DFT results

RPBE gives Ta₂SrBaO₆ (P4/mmm, tetragonal) a calculated band gap of 0.00 eV.
PBE predicts that TaNbC2 (P-6) (+2.25% uniaxial strain along [0001], other dimensions held) has a calculated band gap of 0.00 eV.
PBE gives PdLa₂O₄ (I4/mmm, tetragonal) (on the lattice of La2CuO4) a calculated band gap of 0.00 eV.
PBE predicts that Mo₃Ru₄ (R3̄m, rhombohedral) (on the lattice of Ru4Co3) has a calculated band gap of 0.00 eV.
rev-vdW-DF2 gives MoPdTe₄ (P3̄m1, trigonal) (at 1.5 GPa) a calculated band gap of 0.00 eV.
In experiments on unstrained AgF2 (alpha-AgF2, Pbca), the band gap is 2.2 eV (ceramic, spectroscopic ellipsometry). rVV10 predicts that α-AgF2 (Pbca) (-1% uniaxial strain along [100]) has a calculated band gap of 0.00 eV.
In the lab, Si (Fd-3m) shows a band gap of 1.1 eV (crystalline). WC predicts that diamond cubic Si has a calculated band gap of 0.51 eV.
r2SCAN gives CdB₄Ga (Pmmm, orthorhombic) a calculated band gap of 0.00 eV.
PBE gives an atomically thin sheet of ordered W₀.₅Mo₀.₅S₂ (-1.5% uniaxial strain in its plane, at right angles to a shortest lattice vector) a calculated band gap of 1.75 eV.
PBE0@PBE gives CsCdF2I (Pmmm) a calculated band gap of 3.92 eV.
HSEsol predicts that CaAl2HfO6 (P4/mmm) has a calculated band gap of 3.57 eV.
HSE06 predicts that ordered Mg₀.₇₅Zn₀.₂₅O (Pm3̄m, cubic) has a calculated band gap of 3.96 eV.